Computed values

Q: What does PET-OMAD-S+D3(BJ) (machine-learned potential) give for a sheet of CdCl2 (two layers, parallel, Cl over Cl)?
A: The binding energy of the two layers is 0.168 J/m².

Q: What does DFT-PBEsol give for HgCdSe2 in P3m1 (2 + 2 superlattice)?
A: The volume is 28.6 Å³/atom.

Q: What does optB88-vdW give for SnZrS2SeTe in P3m1 (1 + 1 superlattice) (remark: doubtful: it includes the strain energy of another functional's geometry)?
A: The formation energy is -0.85 eV/atom.

Q: What does DFT (LDA) give for a nanosheet of Bi2Te3 (bismuth telluride) (two layers, parallel, Te over a deeper Te)?
A: The theoretical band gap is 0.50 eV.

Q: What does DFT-PBE give for GaAlY4N6 in P-3m1 (2 + 2 superlattice)?
A: The volume is 12.9 Å³/atom.

Task: estimate the MACE-MPA-0 (machine-learned potential) result for fcc nickel.
Answer: volume 10.9 Å³/atom
As measured, it has a volume of 10.94 Å³/atom (293 K, diffraction).

Task: estimate the DFT-PBE result for KNaAu2 in P4/mmm.
Answer: formation energy -0.26 eV/atom

Q: What does HSE06@PBE give for a nanosheet of WS2 (tungsten disulfide) (two layers, parallel, S over W) (remark: doubtful)?
A: The ionization energy is 5.49 eV.

Task: estimate the DFT (LDA) result for a nanosheet of Al2GeI2 (two layers, parallel, I over I).
Answer: work function 4.80 eV

Q: What does DFT-PBE give for MgTe in Fm-3m?
A: The volume is 26.6 Å³/atom.
Measurements on MgTe (P63mc) find a volume of 33.00 Å³/atom (diffraction).

Q: What does DFT-PBE give for CuNi2Ge2 in Pmma?
A: The density is 8.123 g/cm³, the mean distance to the nearest neighbour is 2.446 Å, the lattice constant a is 5.053 Å, the lattice constant b is 3.888 Å and the lattice constant c is 6.789 Å.

Q: What does DFT-PBE give for Zn4S2TeSe in P-4m2 (1 + 1 superlattice) (remark: doubtful)?
A: The hole mass (harmonic mean over directions) is 0.286 m_e.

Q: What does DFT-r2SCAN give for InCu2Ag in P4/mmm?
A: The formation energy is 0.04 eV/atom.

Task: estimate the PET-OMat-S (machine-learned potential) result for InTlCu2Se2S2 in C2 (1 + 1 superlattice).
Answer: formation energy -0.35 eV/atom

Task: estimate the DFT-PBEsol result for TaNbO4F2 in Pmma (2 + 2 superlattice) (remark: doubtful).
Answer: mean electron effective mass 0.53 m_e

Q: What does r²SCAN+D3(BJ) give for a nanosheet of Ga2TeSe (two layers, parallel, Te over Se)?
A: The lattice constant a is 3.914 Å, the mean distance to the nearest neighbour is 2.497 Å, the height between the outermost atoms is 13.80 Å and the spacing of the two layers' centres is 8.954 Å.